Calculated properties

According to SOGGA, Na6CdS4 (space group P63mc) (constrained to the Na6FeS4 lattice) has a calculated smallest direct gap of 2.100 eV. As measured, unstrained Na6CdS4 (P63mc) has a band gap of 2.92 eV (diffuse reflectance).
According to GW (G0W0@HSE06), Ag5Se2Cl (space group C2/m) has a calculated band gap of 2.07 eV.